Simulation summary

* wurtzite boron monophosphide, +3% uniaxial deformation along [11-20]: hybrid DFT (HSE06) calculated smallest direct gap 3.272 eV; vs lab value: BP (F-43m): smallest direct gap = 4.25 eV (film, photo- and electroreflectance)
* Sc2RhNi in P4/mmm, on the lattice of Sc2RhPd: r2SCAN-L calculated E_gap 0.00 eV
* GaLiSTe in Cc, No. 9: DFT (LDA) enthalpy of formation -0.84 eV per atom
* CsCl-type CsH in Pm-3m: DFT (LDA) (remark: without LO-TO splitting) highest Γ-point phonon frequency 417 cm⁻¹
* WMoGa2O8F2 in P-4m2, No. 115: DFT (r2SCAN) hole eff. mass (directional harmonic avg.) 2.256 m₀, highest zone-center phonon frequency of the computed cell 1025 cm⁻¹
* ZnCuAuAg in Pmmm, No. 47: hybrid DFT (HSE06) (remark: doubtful: it includes the strain energy of another functional's geometry) enthalpy of formation -0.10 eV per atom
* half-Heusler IrTaGe: DFT (LDA) hole eff. mass (directional harmonic avg.) 0.605 m₀
* BiIrTi6 in Pm-3, No. 200, ε_biax = +1% in the (001) plane: DFT-PBEsol lowest ω_opt(Γ) (< 0 if imaginary) 92.18 cm⁻¹
* orthorhombic beryllium silicon nitride in Pna2_1, No. 33, biaxially strained by +1.6% in the (001) plane, cell otherwise fixed: DFT-PBEsol E_strain 7.770 meV per atom, average in-plane stress (σ_xx + σ_yy)/2 (tensile > 0) 9.001 GPa
* Li6SbAs in P4/mmm, No. 123, SL with (m, n) = (1, 1): DFT-PBEsol (remark: doubtful) low-frequency dielectric constant 24.6
* Ce2N2S in P-3m1, on the lattice of Ce2N2Se: WC calculated smallest direct gap 1.015 eV
* Bi2OTe2 in C2/m, No. 12: r2SCAN+rVV10 (remark: doubtful: it includes the strain energy of another functional's geometry) enthalpy of formation -0.58 eV per atom
* SnSSe in I2_12_12_1, No. 24: DFT-PBEsol average volume per atom 29.0 Å³ per atom
* Ni4ZrHfB4 in Cmmm, No. 65, applied [001]–[010] shear of +1.2%: PET-MAD-S 1.6 (machine-learned potential) E_strain 0.658 meV per atom, shearing stress 1.808 GPa
* delta-WN in P-6m2: r2SCAN+SOC electronic density of states near the Fermi level (within about 0.2 eV) 0.510 states/eV per atom, Fermi velocity averaged over the Fermi surface 6.854 10⁵ m/s
* Y2SiSe in R-3m, No. 166, cell parameters taken from Sc2SiSe: r2SCAN-L calculated E_gap 0.00 eV